First-principles data

MgZnSe2 (Pmc21) / HSE06@PBE / calculated smallest direct gap 2.721 eV
HfZr₂TiO₈ (C222), (001) biaxial strain, ε = +2.4% / GGA-PBEsol / lattice constant a 5.690 Å / lattice constant b 10.64 Å / lattice constant c 5.398 Å / density 5.457 g/cm³ / mean distance to the nearest neighbour 2.012 Å / shortest distance from O to its first shell of neighbours 1.962 Å
LiBiF₆ (R-3) / r²SCAN / volume 13 Å³ per atom [lab value: volume = 13.55 Å³/atom (diffraction)]
AgBiO₂ (P4mm), at a pressure of 1.5 GPa / PET-OMAD-S (machine-learned potential) / volume 15 Å³ per atom
Mg₂AsF (R3m) / GGA-PBE / volume 19 Å³ per atom
PdAs2 (C2/c) / LDA / transverse speed of sound in a polycrystal 2.471 km/s / elastic Debye temperature 308.4 K
HfWMo2N4 (P3m1), at 7.5 GPa / r²SCAN / lattice constant a 2.869 Å / lattice constant c 11.46 Å / density 12.40 g/cm³ / mean distance to the nearest neighbour 2.177 Å / shortest distance from W to its first shell of neighbours 2.171 Å / longest distance from W to its first shell of neighbours 2.178 Å
TiCoZn₂ (Fm-3m), cell parameters taken from TiPdZn₂ / GGA-PBE / density of states within about 0.2 eV of the Fermi level 0.681 states/eV per atom / mean Fermi velocity 3.020 10⁵ m/s / largest spin moment on one atom 0.000 μB
GaAlBN₃ (Cmcm) / rev-vdW-DF2 / hole mass (harmonic mean over directions) 0.941 m_e
FeCl₂ (C2/m), cell parameters taken from MnCl₂ / r²SCAN (remark: doubtful) / density of states within about 0.4 eV of the Fermi level 0.810 states/eV per atom
Sr₃Zr₂NbO₉ (P-3m1), ε_[11-20] = +2.25%, uniaxial / r²SCAN / calculated band gap 0.0 eV
LaFeAl₂O₆ (R32), cell parameters taken from LaLuAl₂O₆ / GGA-PBE / hole mass (harmonic mean over directions) 0.868 m_e / largest spin moment on one atom 3.926 μB
Nb₂PtNiSi₂ (P2₁/m) / SCAN / density of states within about 0.4 eV of the Fermi level 0.465 states/eV per atom
Ni₆AuHg (P-6m2), (11-20) biaxial strain, ε = +0.75% / GGA-PBEsol / strain normal to the (11-20) plane -0.788 %
ZrV₂Cu₄Si₆ (I4/mmm) / GGA-PBE / volume 13 Å³ per atom
Cs₂MnS₂ (Ibam), ε_[001] = -1%, uniaxial / PET-OMat-S+D3(BJ) (machine-learned potential) / energy relative to the unstrained cell 0.446 meV/atom / uniaxial stress, positive in tension -0.444 GPa
ordered Ga₀.₇₅Al₀.₂₅As (Pmm2), under biaxial strain of +2% in the (100) plane, other dimensions fixed / GGA-PBEsol / lowest optical phonon at the zone centre (negative if imaginary) 73.51 cm⁻¹
ordered Al₀.₈In₀.₂N (R-3m) / PET-OMat-S (machine-learned potential) / formation energy -0.9 eV per atom
VSSe (P3m1) / PBE+D3(BJ) / net magnetic moment 0.3 μB per atom
Hf₄Ni₇Ge₆ (Im-3m) / GGA-PBE / calculated band gap 0.0 eV
KNaMgF₄ (I4mm) / HSE06@PBE / calculated smallest direct gap 8.537 eV
Ge3Si5 (Cmm2), at 2 GPa / Tersoff (force field) (remark: without LO-TO splitting) / highest zone-center phonon frequency 531 cm⁻¹
HfCoSiGe (Pm) / GGA-PBEsol / calculated band gap 0.0 eV
Mg4PbSiO8 (F-43m) / GGA-PBEsol / density 5.075 g/cm³ / mean distance to the nearest neighbour 1.895 Å / lattice constant a 8.447 Å / mean distance from the Pb site to its 4 nearest neighbours 2.026 Å
HfSi₅N₈ (I-4) / GFN1-xTB (tight binding) / calculated band gap 2.0 eV
TiOF (R-3m), (0001) biaxial strain, ε = +0.5% / AM05 / density of states within about 0.2 eV of the Fermi level 0.743 states/eV per atom / spin polarisation near the Fermi level 90.79 % / largest spin moment on one atom 0.913 μB
ordered Mg₀.₅Zn₀.₅O (P3m1), P3m1 configuration, 17% heteroatomic pairs / MACE-MPA-0 (machine-learned potential) / volume 12 Å³ per atom
TiSnF8, sheet / GGA-PBE / electron affinity 6.7 eV
SmAuSn (P6₃mc) / MACE-MPA-0 (machine-learned potential) / volume 25 Å³ per atom
GeSi₂N₄ (I-42d) / r²SCAN / formation energy -0.8 eV per atom
ordered Ga₀.₅Al₀.₅N (P3m1), ε_[0001] = +3%, uniaxial / GGA-PBEsol / volume 11 Å³ per atom
VNbO4 (I-4m2), +0.5% biaxial strain in the (100) plane / LDA / density of states within about 0.2 eV of the Fermi level 0.621 states/eV per atom / spin polarisation near the Fermi level 89.24 % / largest spin moment on one atom 1.533 μB